DFT results

trigonal Ge1 I1 K1 O6 (P312) by HSE → V/N 15 A^3/atom
cubic Ba1 O6 Sr1 Ta1 Zr1 (F-43m) by HSE → V/N 14 A^3/atom
orthorhombic As1 Ba1 Na3 Sb2 Sr2 (Amm2) by HSE → V/N 32 A^3/atom
orthorhombic In2Te (indium telluride) (Cmcm) by r²SCAN → V/N 31 A^3/atom
tetragonal intermetallic Ru4CoAu4 (I4/mmm) by MACE-MPA-0 (machine-learned potential) → V/N 15 A^3/atom
monoclinic IrCuS3 (iridium copper sulfide) (C2/m) by GGA-PBEsol → V/N 17 A^3/atom
orthorhombic CsRbTlSb (cesium rubidium thallium antimonide) (Imm2) by PET-OMat-S (machine-learned potential) → V/N 45 A^3/atom
Rh2O3(II)-type indium(III) oxide by GGA-PBEsol → V/N 12 A^3/atom; vs experimental value: In2O3 (R-3c): volume 12.61 Å³/atom (diffraction)
tetragonal In4GaP5 (indium gallium phosphide) (I-4m2) by r2SCAN+D3(BJ) → V/N 24 A^3/atom
tetragonal intermetallic Ti2VFe (P4/mmm) by SevenNet-l3i5 (machine-learned potential) → V/N 14 A^3/atom
monoclinic Hf4 Se9 Sn1 Te1 (Cm) by HSE06+D3 → V/N 26 A^3/atom
tetragonal At2 Cl2 Cs2 Pb1 (I4/mmm) by PET-MAD-S 1.6 (machine-learned potential) → V/N 46 A^3/atom
cubic intermetallic MnRuNiGa (F-43m) by GGA-PBEsol → V/N 12 A^3/atom
La3PtTe2 (I4/mmm) by GGA-PBEsol → V/N 31 A^3/atom
monoclinic Br1 Te2 Th1 Tl1 (P2_1/m) by r²SCAN → V/N 40 A^3/atom
tetragonal Ca2RhN2 (calcium rhodium nitride) (I4/mmm) by GGA-PBEsol → V/N 15 A^3/atom
double perovskite Sc2MnNiO6 by r²SCAN (remark: not the ground state) → V/N 10 A^3/atom
rhombohedral N8 Si1 Sn5 (R-3m) by AM05 → V/N 12 A^3/atom
triclinic intermetallic Cu2Ag2Al3 (P1) by r²SCAN → V/N 15 A^3/atom
cubic barium hexaboride (Pm-3m) by r²SCAN → V/N 11 A^3/atom; vs experimental value: volume 11.11 Å³/atom (diffraction)
tetragonal NaMg2AlS4 (sodium magnesium aluminum sulfide) (I-42m) by GGA-PBEsol → V/N 22 A^3/atom
monoclinic Zn2ZrSn3O10 (zinc zirconium tin oxide) (Cm) by r²SCAN → V/N 13 A^3/atom
monoclinic intermetallic Co2Pt4CuAl (Cm) by GGA-PBEsol → V/N 13 A^3/atom
monoclinic MgZnSe2 (magnesium zinc selenide) (Cm) by MACE-MPA-0 (machine-learned potential) → V/N 25 A^3/atom
Sr2Cu2SiGe3 (Pm) by PET-MAD-S 1.6 (machine-learned potential) → V/N 20 A^3/atom
orthorhombic tritin tetroxide (Pbam) by GGA-PBEsol → V/N 16 A^3/atom
rhombohedral intermetallic YRhZn3Cd (R3m) by r²SCAN → V/N 17 A^3/atom
tetragonal intermetallic Pd2In3 (P4/mbm) by PET-MAD-S 1.6 (machine-learned potential) → V/N 19 A^3/atom
Hf3ZrSe4H8 (R3m) by PET-OMAD-S (machine-learned potential) → V/N 12 A^3/atom
KLiCrO4 (I-4) by PET-MAD-S 1.6 (machine-learned potential) → V/N 17 A^3/atom; vs experimental value: KLiCrO4 (Pna21): volume 15.01 Å³/atom (diffraction)
ZrNb4Mn5 (P4/mmm) by MACE-MPA-0 (machine-learned potential) → V/N 15 A^3/atom
SrCu3Si2 (P63/mmc) by r2SCAN+D3(BJ) → V/N 16 A^3/atom